crystal; symmetry; system; measured; functional; remark; result
fcc Ag; -; -; volume = 17.06 Å³/atom (diffraction); PBE; -; volume 18 Å³/atom
trigonal Na3ClI2; P-3m1, No. 164; neutral interstitial Na, supercell size: 24 atoms; -; HSE06; -; "theoretical widest gap near the Fermi level 3.898 eV; theoretical gap between filled and empty levels 0.000 eV"
hexagonal Al9PdCoEu; P-6m2, No. 187; -; -; PBEsol; -; "lattice constant a 7.956 Å; lattice constant c 3.878 Å"
ordered Sc2S0.5Se1.5Te; -; As incorporated on the Te sublattice in a sheet, sublattice concentration 1/4; -; LDA; doubtful; "net spin moment of the cell 0.002 μB; largest spin moment on one atom 0.000 μB"